formula, symmetry, system, functional, remark, result, experiment
Y2CuTe, -, "slab model of the (010) surface, with a thickness of about 11 Å, orientation given in the ordered crystal's own axes", vdW-DF, -, density of states within about 0.2 eV of the Fermi level 0.860 states/eV per atom, -
Cs2Au4AsP, "Amm2, No. 38", -, GGA-PBEsol, -, calculated band gap 0.88 eV, -
InGa3P2As2, "Cm, No. 8", -, r²SCAN, -, lattice constant a 13.28 Å; lattice constant b 4.005 Å; lattice constant c 6.955 Å; density 4.882 g/cm³; mean distance to the nearest neighbour 2.404 Å; β of the conventional cell 99.92 °, -
Ti2Au3 (1 0 0), "P4/nmm, No. 129", 6.7 Å thick film, GGA-PBEsol, -, surface energy 2.07 J/m², -
Hf3Pt2NiAl3, "P-62m, No. 189", -, GGA-PBEsol, -, volume 16.5 Å³ per atom, -
Ir10CoAu, "C2/m, No. 12", -, vdW-DF-C09, doubtful: it includes the strain energy of another functional's geometry, energy of formation 0.16 eV per atom, -
Na2CuF4 (0 1 0), "P21/c, No. 14", 9.2 Å thick film, LDA, -, electron affinity 4.83 eV, -
ScHfN, "P3m1, No. 156", "V_Hf×, supercell of 27 atoms", r²SCAN, -, mean outward shift of the defect site's first shell of neighbours 0.139 Å; largest shift of a host atom 0.140 Å, -
ScZrIr2, P4/mmm, -, HSE, -, density of states within about 0.4 eV of the Fermi level 0.396 states/eV per atom, -
MnGeS4, C2/m, "sheet, 1 layer", LDA, -, density of states within about 0.2 eV of the Fermi level 0.262 states/eV per atom; spin polarisation near the Fermi level 6.95 %; largest spin moment on one atom 2.614 μB, -
Fr2TlAlF6, "Fm-3m, No. 225", "Ge_Al, 25% Ge substitution", HSE, -, calculated widest gap near the Fermi level 4.177 eV; calculated gap between filled and empty levels 0.000 eV, -
minium (Pb3O4), -, "Si_Pb (6-fold site), substituted fraction x = 1/12", MN12-SX, -, calculated widest gap near the Fermi level 2.179 eV; calculated gap between filled and empty levels 2.179 eV, undoped Pb3O4 (P42/mbc): band gap 2.1 eV (diffuse reflectance spectroscopy)
Ti4C2GeSn, "P-6m2, No. 187", "Mg_Sn, substituted fraction x = 1/4", HSE, -, density of states within about 0.4 eV of the Fermi level 0.305 states/eV per atom, -
YScTe (1 0 0), "P4/nmm, No. 129", 12.6 Å thick film, BLYP, -, density of states within about 0.2 eV of the Fermi level 1.005 states/eV per atom, -
Zr5TiN6, "P-3m1, No. 164", "Hf_Ti, substituted fraction x = 1/4", r²SCAN, -, density of states within about 0.4 eV of the Fermi level 0.331 states/eV per atom, -
ZnIn2Se4, P-42m, "neutral Se vacancy, 28-atom cell", GGA-PBEsol, -, calculated widest gap near the Fermi level 1.292 eV; calculated gap between filled and empty levels 1.292 eV, "undoped ZnIn2Se4 (defect chalcopyrite, I-4): band gap 1.82 eV (photoelectric)"
monoclinic LaVO4, -, "As_O (site 1 of 4), substituted fraction x = 1/16", HISS, -, calculated widest gap near the Fermi level 2.040 eV; calculated gap between filled and empty levels 2.040 eV; net spin moment of the cell 1 μB; largest spin moment on one atom 0.403 μB, "undoped LaVO4 (monoclinic monazite, P21/c): band gap 3.5 eV (powder)"
YbPdPb (10-10), "P-62m, No. 189", 20.3 Å thick film, r²SCAN, doubtful, density of states within about 0.2 eV of the Fermi level 3.375 states/eV per atom, -
Pd2CuAl3 (11-20), "P-3m1, No. 164", 6.4 Å thick film, EAM (force field), -, surface energy 1.17 J/m², -
Sr2Ir4SnSb3, C222, "P substituting for Sb (5-fold site), 1 in 9", r2SCAN+D3(BJ), -, density of states within about 0.4 eV of the Fermi level 0.535 states/eV per atom, -
CdIn2SnAsP3, Cm, -, HSE, -, calculated band gap 1.03 eV, -
NbWMo, -, "slab model of the (110) surface, ~8 Å thick ({10-10} of the parent hexagonal lattice), outermost W replaced by Al", GGA-PBEsol, -, density of states within about 0.2 eV of the Fermi level 0.858 states/eV per atom, -
NiAl2O4, I41/amd, "Hf substituting for Al, 1 in 8", r²SCAN, doubtful: the cell isn't fully relaxed, substitution energy -1.88 eV, -
Mo2Pd3 (1 0 1), "I4/mmm, No. 139", 8.1 Å thick film, r²SCAN, -, mean distance to the nearest neighbour 2.623 Å; distance between the film's outermost nuclei 7.197 Å; shortest distance between two atoms 2.460 Å, -